## Si2Sb2Te (P-6m2)
r²SCAN+rVV10 results
volume: 26.4 A^3/atom

## Cr$_{2}$MnAs$_{2}$ (P4$_{2}$/nmc)
r²SCAN+rVV10 results
volume: 16.6 A^3/atom

## Nb₂MnC₂ (No. 164)
r2SCAN results
volume: 12.3 A^3/atom

## Mn$_{3}$Cu$_{4}$Te (Amm2)
r2SCAN results
volume: 14.6 A^3/atom

## SrIn$_{2}$O$_{4}$ (Cmcm)
r2SCAN results
volume: 13.4 A^3/atom
experiment: SrIn2O4 (Pnma): volume = 13.10 Å³/atom (diffraction)

## Zr5GaBi2 (Cmcm)
r²SCAN+rVV10 results
volume: 22.4 A^3/atom

## Co$_{2}$Al$_{2}$S$_{5}$ (Pm)
r²SCAN+rVV10 results
volume: 18.9 A^3/atom

## InTiF$_{4}$ (Pnma)
r²SCAN+U results
volume: 16.3 A^3/atom